Compound, Symmetry, Case, experiment, Functional, Remark, Result
HfTaS₂Te₂, P3m1, -, -, rVV10, -, average DOS within approximately ±0.2 eV of the Fermi level 0.590 states/eV per atom; GH 21.41 GPa; polycrystalline Young's modulus (Hill) 53.39 GPa; elastic stiffness coefficient c11 96.28 GPa; elastic stiffness coefficient c12 21.72 GPa; elastic stiffness coefficient c13 14.03 GPa
intermetallic Ta₃Nb₇, C2/m, +1% equibiaxial strain in (010), -, PBEsol, -, average DOS within approximately ±0.2 eV of the Fermi level 1.423 states/eV per atom; energy relative to the unstrained structure 2.172 meV/atom; average in-plane stress (σxx + σyy)/2 (tensile > 0) 1.819 GPa
Zr₂PtNiSi₄ (zirconium platinum nickel silicide), Pm, +3% equibiaxial strain in (100), -, AM05, -, average DOS within approximately ±0.2 eV of the Fermi level 0.544 states/eV per atom
intermetallic TaMo₂, Fd3̄m, at the lattice parameters of TaCr₂, -, HSE06, -, average DOS within approximately ±0.2 eV of the Fermi level 0.821 states/eV per atom; GH 72.92 GPa; polycrystalline Young's modulus (Hill) 209.6 GPa; elastic stiffness coefficient c11 620.1 GPa; elastic stiffness coefficient c12 521.9 GPa; elastic stiffness coefficient c44 95.07 GPa
Ni3Al, I4/mmm, -, "Ni3Al (L1_2, Pm-3m): shear modulus = 77.8 GPa, Young's modulus = 200 GPa (298 K)", HISS, doubtful: it relaxed to a cell whose proportions differ from the given one's by over 8%, average DOS within approximately ±0.2 eV of the Fermi level 0.370 states/eV per atom; average electron speed at the Fermi level 5.606 10⁵ m/s; GH 64.61 GPa; polycrystalline Young's modulus (Hill) 175.2 GPa; elastic stiffness coefficient c11 294.4 GPa; elastic stiffness coefficient c12 115.9 GPa
InAlB2P4, P3m1, -1.5% biaxial strain in the (0001) plane, -, r2SCAN, -, average DOS within approximately ±0.2 eV of the Fermi level 0.106 states/eV per atom; energy relative to the unstrained structure 5.424 meV/atom; average in-plane stress (σxx + σyy)/2 (tensile > 0) -3.263 GPa
Sr2CuWO6, I4/m, +1.5% biaxial strain in the (100) plane, -, LDA, -, average DOS within approximately ±0.2 eV of the Fermi level 0.300 states/eV per atom
intermetallic TiFe₂Al, P4/mmm, -, -, PBEsol+SOC, -, average DOS within approximately ±0.2 eV of the Fermi level 1.130 states/eV per atom; max. atomic spin moment ms 0.338 Bohr magnetons; maximum magnitude of the site-projected orbital moment 0.027 Bohr magnetons
intermetallic YHf₂Al₄, I4/mmm, -, -, vdW-DF-C09, -, average DOS within approximately ±0.2 eV of the Fermi level 0.799 states/eV per atom
intermetallic Sc₂FeTl₄Sn₂, I4/mmm, -, -, HSE06, doubtful: it relaxed to a cell whose proportions differ from the given one's by over 8%, average DOS within approximately ±0.2 eV of the Fermi level 0.345 states/eV per atom; spin polarization ratio near the Fermi energy 11.57 %; max. atomic spin moment ms 3.259 Bohr magnetons
In₃AlN₃Sb, Pm, at the lattice parameters of Ga₃AlN₃Sb, -, HSE06, -, average DOS within approximately ±0.2 eV of the Fermi level 0.140 states/eV per atom
Au2InGa2, P63/mmc, "+3% uniaxial strain along [0001], other dimensions held", -, PBEsol, -, average DOS within approximately ±0.2 eV of the Fermi level 0.330 states/eV per atom; energy relative to the unstrained structure 8.818 meV/atom; uniaxial stress (tension positive) 4.761 GPa
MnOs6Ga, P-6m2, on the lattice of MnNi6Ga, -, HISS, -, average DOS within approximately ±0.2 eV of the Fermi level 0.620 states/eV per atom
Pb4Ge3Sn, Cmm2, +3% biaxial strain in the (100) plane, -, PBEsol, -, average DOS within approximately ±0.2 eV of the Fermi level 0.337 states/eV per atom; average in-plane stress (σxx + σyy)/2 (tensile > 0) 0.965 GPa
IrCuO₄ (iridium copper oxide), Cmmm, -, -, N12, -, average DOS within approximately ±0.2 eV of the Fermi level 0.646 states/eV per atom; spin polarization ratio near the Fermi energy 30.30 %; max. atomic spin moment ms 0.135 Bohr magnetons
La₂PdCuO₆ (lanthanum palladium copper oxide), R3̄, -, -, PBEsol, -, average DOS within approximately ±0.2 eV of the Fermi level 0.497 states/eV per atom
L10 FePt, -, -, "ordered moment = 2.8 μB (for Fe, by neutron diffraction, on a bulk sample)", LDA, -, average DOS within approximately ±0.2 eV of the Fermi level 0.702 states/eV per atom; average electron speed at the Fermi level 4.720 10⁵ m/s; spin polarization ratio near the Fermi energy -40.08 %; max. atomic spin moment ms 2.909 Bohr magnetons
Ba₂BiVN₄ (barium bismuth vanadium nitride), P4mm, pressurized to 4 GPa, -, r2SCAN, -, average DOS within approximately ±0.2 eV of the Fermi level 0.161 states/eV per atom
intermetallic NiAgSn₂, P2₁/m, -, -, HSE12, -, average DOS within approximately ±0.2 eV of the Fermi level 0.276 states/eV per atom
Hf2Ge, I4/mcm, -0.8% biaxial strain in the (110) plane, -, r2SCAN, -, average DOS within approximately ±0.2 eV of the Fermi level 0.369 states/eV per atom; energy relative to the unstrained structure 2.334 meV/atom; average in-plane stress (σxx + σyy)/2 (tensile > 0) -2.390 GPa
WFe₃Si₂ (tungsten iron silicide), P4/mmm, pressurized to 12 GPa, -, vdW-DF2, -, average DOS within approximately ±0.2 eV of the Fermi level 0.450 states/eV per atom
Zr₅NbC₂As₂, Amm2, -, -, PBEsol, doubtful, average DOS within approximately ±0.2 eV of the Fermi level 0.362 states/eV per atom
WSbBi, C2/m, -, -, rev-vdW-DF2, doubtful: it relaxed to a cell whose proportions differ from the given one's by over 8%, average DOS within approximately ±0.2 eV of the Fermi level 0.509 states/eV per atom
Ta₃Hf₃GeSi₂, P6̄2m, -, -, optB86b-vdW, -, average DOS within approximately ±0.2 eV of the Fermi level 0.516 states/eV per atom
Ni3Fe, Pmmn, -, -, GAM, "doubtful: the average over energy may be far from the value at the Fermi level itself, and can even change the other way", average DOS within approximately ±0.2 eV of the Fermi level 0.864 states/eV per atom
AuCd-type NbPt, -, "+3% shear, axes [001] and [100]", -, mBEEF, -, average DOS within approximately ±0.2 eV of the Fermi level 0.842 states/eV per atom; average electron speed at the Fermi level 4.004 10⁵ m/s
HfMnAu6, C2/m, +3.6% uniaxial strain along [010], -, WC, -, average DOS within approximately ±0.2 eV of the Fermi level 0.425 states/eV per atom; spin polarization ratio near the Fermi energy -11.82 %; max. atomic spin moment ms 4.049 Bohr magnetons
Y₂MnPd₄As₃ (yttrium manganese palladium arsenide), P4̄m2, -, -, r2SCAN, -, average DOS within approximately ±0.2 eV of the Fermi level 0.427 states/eV per atom; spin polarization ratio near the Fermi energy 13.85 %; max. atomic spin moment ms 4.126 Bohr magnetons
intermetallic Mn₂Pt₃Al, P4mm, at the lattice parameters of Mn₂Au₃Al, -, PBEsol, -, average DOS within approximately ±0.2 eV of the Fermi level 0.616 states/eV per atom; spin polarization ratio near the Fermi energy 27.52 %; max. atomic spin moment ms 3.624 Bohr magnetons
AlBiS2, P2/c, -, -, LDA, -, average DOS within approximately ±0.2 eV of the Fermi level 0.125 states/eV per atom
NaZnSb (sodium zinc antimonide), P4/nmm, -1.5% equibiaxial strain in (001), -, r2SCAN, -, average DOS within approximately ±0.2 eV of the Fermi level 0.076 states/eV per atom; energy relative to the unstrained structure 2.943 meV/atom; average in-plane stress (σxx + σyy)/2 (tensile > 0) -1.269 GPa
intermetallic Nb₃Ru₄In, R3̄m, "+1.5% equibiaxial strain in (0001), other strain components zero", -, HSE12s, -, average DOS within approximately ±0.2 eV of the Fermi level 0.695 states/eV per atom; energy relative to the unstrained structure 12.25 meV/atom; average in-plane stress (σxx + σyy)/2 (tensile > 0) 8.006 GPa